Computed values

Q: What does DFT-PBE give for orthorhombic TiCu (No. 38)?
A: The E_f is 0.03 eV atom⁻¹.
In the lab, TiCu (P4/nmm) shows a formation enthalpy of -22.25 kJ/mol (calorimetry).